Simulation summary

We ran SCAN on YBi in Pm3̄m, cubic (on the lattice of ScBi) and found that its DOS within ~0.2 eV of E_F is 0.996 states/eV per atom. We ran r²SCAN on InGaAs₂ in Cmmm, orthorhombic and found that its DOS within ~0.2 eV of E_F is 0.486 states/eV per atom. We ran GGA-PBEsol on Ti₄FeCo₃ in P4/mmm, tetragonal and found that its V/N is 12.6 Å³/atom. We ran PET-OMAD-S (machine-learned potential) on Cu₄Pb₂SeSTe₄ in Cm, monoclinic and found that its ΔH_f is -0.09 eV per atom. When MnSbS2Br in C2/m (-2% biaxial strain in the (001) plane) is calculated with r2SCAN+rVV10, the maximum local spin moment is 4.475 μB. When In₂Al₂Ga₂Te₅Se in Cm, monoclinic (+4.5% uniaxial strain along [010]) is calculated with MACE-MPA-0+D3(BJ) (machine-learned potential), the total energy per atom referenced to zero strain is 8.812 meV per atom and the uniaxial stress (+ tensile, − compressive) is 1.938 GPa. Experimentally, unstrained Ba2LaRuO6 (P-1) has an ordered moment of 1.96 μB (powder, for Ru, neutron diffraction). We ran vdW-DF2 on Ba₂LaRuO₆ in R3̄, rhombohedral (-0.8% uniaxial strain along [1-100]) and found that its maximum local spin moment is 1.907 μB. When RbCuCoTe₂ in I4̄m2, tetragonal (on the lattice of RbCuMnTe2) is calculated with HSE, the net magnetization is 0.60 Bohr magnetons per atom. We ran optB88-vdW on V₇Mo₂ in C2/m, monoclinic (at 6 GPa) and found that its DOS within ~0.2 eV of E_F is 1.348 states/eV per atom. We ran HSE on Ga₂In₂P₃As in I4̄m2, tetragonal and found that its calculated bandgap is 1.26 eV. When Zr₄Pd₅In in P4/mmm, tetragonal (+1% uniaxial strain along [110]) is calculated with r2SCAN+D3(BJ), the V/N is 18.2 Å³/atom. When Hf2TaS4Se2 in Cm (on the lattice of Hf2VS4Se2) is calculated with rev-vdW-DF2, the average nearest-neighbor distance is 2.524 Å and the mean distance d_avg of the 6 nearest atoms from the Ta site is 2.504 Å. We ran MACE-MPA-0 (machine-learned potential) on Rb₂CdGeO₄ in I4̄, tetragonal (remark: without LO-TO splitting) and found that its highest optical phonon frequency at Γ is 699 cm⁻¹. Experiment gives FeNiSb (C1_b half-Heusler, F-43m) a saturation moment per atom of 0.787 μB. When FeNiSb in P6̄2m, hexagonal is calculated with PBEsol+SOC (remark: not the ground state), the net magnetization is 0.69 Bohr magnetons per atom. When KNaMnH₆ in P4₂/mmc, tetragonal is calculated with GGA-PBEsol, the V/N is 12.6 Å³/atom. We ran r²SCAN on MnPt₂Co₃ in C2/m, monoclinic (+1.5% uniaxial strain along [010]) (remark: doubtful) and found that its V/N is 13.3 Å³/atom.